DFT results

[PBEsol] Si2Sn (P4/nmm): resistivity ρ at 300 K = 15.7 uOhm cm
[PBEsol+D3(BJ)] SrBaZnN2 (I4mm) (remark: doubtful: it includes the strain energy of another functional's geometry): ΔEf = -0.60 eV atom⁻¹
[HSEsol] Cs2SrMnI4Br2 (I4/mmm): calculated electronic band gap = 4.14 eV
[LAK] MgO, uniaxial strain ∥ [001]: +2%: V/N = 9.4 Å3/atom [expt.: unstrained MgO (Fm-3m): volume = 9.34 Å³/atom (diffraction)]
[rVV10] ordered Sn0.25Ge0.75S (P3m1) (remark: without LO-TO splitting): ω_max(Γ) = 308 cm^-1
[PBEsol] Ag3Sn4 (R-3m) (remark: without LO-TO splitting): ω_max(Γ) = 173 cm^-1
[HISS] TaOsRh2 (P4/mmm): V/N = 14.3 Å3/atom
[r2SCAN+SOC] Rb2MgCdF6 (Fm-3m), +1.5% equibiaxial strain in (001): energy difference ΔE with respect to the unstrained lattice = 2.923 meV per atom, half-trace of the in-plane stress tensor (compression negative) = 2.006 GPa
[r²SCAN] IrIn (Pm-3m): lattice parameter a = 3.225 Å, theoretical density = 15.21 g/cm^3, nearest-neighbor distance averaged over all atoms = 2.793 Å, mean Ir–neighbor distance (8 nearest neighbors) = 2.793 Å
[PBEsol] Zr3P4 (R-3m): theoretical density = 4.942 g/cm^3, nearest-neighbor distance averaged over all atoms = 2.580 Å, lattice parameter a = 4.577 Å, lattice parameter c = 22.09 Å, mean first-shell distance at the Zr site = 2.754 Å
[TPSS] Zr4AgAl3 (Pmmm): ΔEf = -0.35 eV atom⁻¹
[r²SCAN] Cs2CN2 (C2/m): ΔEf = -0.61 eV atom⁻¹
[PBEsol] Be3CdZn3S7 (R3m): mh* (harmonic average over directions) = 0.747 m_0, Voigt–Reuss–Hill shear modulus = 37.40 GPa, Hill-averaged Young's modulus = 97.16 GPa, elastic stiffness coefficient c11 = 129.9 GPa, elastic stiffness coefficient c12 = 51.13 GPa
[RS-DDH] ordered In0.25Al0.75As (P3m1): calculated electronic band gap = 1.69 eV
[PBEsol] ordered Ga0.5Al0.5P (R3m): wavenumber of the lowest-lying optical phonon at the Brillouin zone centre (negative if imaginary) = 89.78 cm^-1
[r²SCAN] zinc-blende AlP, -0.5% equibiaxial strain in (110): theoretical density = 2.365 g/cm^3, nearest-neighbor distance averaged over all atoms = 2.361 Å, smallest first-neighbour distance of aluminum = 2.361 Å, maximum first-shell Al–neighbour separation r_max = 2.367 Å, out-of-plane strain ε⊥ for the (110) orientation = 0.304 % [expt.: unstrained AlP (cubic, F-43m): density = 2.4 g/cm³ (300 K)]